Calculated properties

At the DFT-LDA level, a substitutional P impurity at the S site in orthorhombic potassium copper vanadium sulfide K2CuVS4 (Fddd) (on 1 of 16 sublattice sites) shows a net magnetic moment of the simulation cell (spin only) of 1 μB and a max. atomic spin moment ms of 0.543 μB.
At the GGA-PBEsol level, a neutral vacant Se site (4-fold site) in triclinic Sn2Ge5Se3Te4 (P1) (28 atoms per supercell, pure elements as reference) shows an E_f of 1.70 eV.
At the r²SCAN level, a substitutional P impurity at the Se site in tetragonal CsNa2SbSe4 (I-42m) (on 1 of 16 sublattice sites) shows a net magnetic moment of the simulation cell (spin only) of 1 μB and a max. atomic spin moment ms of 0.507 μB.
According to r2SCAN+rVV10, the (100) surface of tetragonal Ni4Cu5 intermetallic (I4/mmm) (thickness t = 11.2 Å) (remark: doubtful: it includes the strain energy of another functional's geometry) has a specific surface energy of 2.37 J m⁻².
At the r2SCAN+D3(BJ)-ATM level, N substituting for S in lautite (CuAsS) (Pnma) (1 in 8) shows a substitution energy E_sub of 1.99 eV.
At the r²SCAN level, a (010) film of CaPb2Te3 (about 10 Å thick, with Sr for the outermost Ca) shows an ionization potential of 4.40 eV.
At the PET-OMAD-S (machine-learned potential) level, a substitutional Ga impurity at the Ge site in hexagonal Hf2GeSb (P6_3/mmc) (on 1 of 8 sublattice sites) shows a substitution energy E_sub of 0.92 eV.
At the HSE level, a (010) film of Li2PbO3 (lithium metaplumbate) (approximately 14 Å thick, with Zr on the outermost Pb sites) shows a calculated energy gap of 1.84 eV.
According to HSE, a (001)-oriented monoclinic In2HfCl2Br4 surface (C2/m) (thickness t = 11.9 Å) has a specific surface energy of 0.03 J m⁻².
According to optB88-vdW, a (010)-oriented orthorhombic barium germanide Ba3Ge4 surface (Immm) (thickness t = 10.0 Å) has a WF of 3.11 eV.
At the HSE level, a substitutional Cd impurity at the Al site (site 7 of 7) in tetragonal Cu5Al11 intermetallic (P4mm) (4.55% Cd doping) shows a near-Fermi-level density of states (DOS, window half-width ≈ 0.4 eV) of 0.285 states/eV per atom.
At the GGA-PBEsol level, a (010)-oriented monoclinic Tl5F3Br2 surface (C2/m) (thickness t = 4.3 Å) shows a calculated Eg (direct) of 3.474 eV.
According to PET-OMat-S (machine-learned potential), La6HfSc2 (Immm) has a bulk modulus B of 31 GPa.
According to MACE-MPA-0 (machine-learned potential), a neutral vacant Zr site (7-fold site) in monoclinic zirconium nickel sulfide Zr2NiS4 (Cm) (35 atoms per supercell, pure elements as reference) has an E_f of 4.78 eV.
According to GGA-PBEsol, P substituting for Se in Pb2SeTe (Pmm2) (1 in 8) has a calculated width of the largest electronic gap close to EF of 0.218 eV and a calculated energy gap between occupied and unoccupied states of 0.000 eV. Measurements on undoped PbSe0.5Te0.5 (alloy, Fm-3m) find a band gap of 0.3 eV (300 K, optical gap).
At the r²SCAN level, a neutral vacant P site (next to 4 Sc, 4 Ti and 1 Zr) in tetragonal scandium zirconium titanium phosphide ScZrTi2P2 (I4mm) (30 atoms per supercell, pure elements as reference) shows an E_f of 5.07 eV.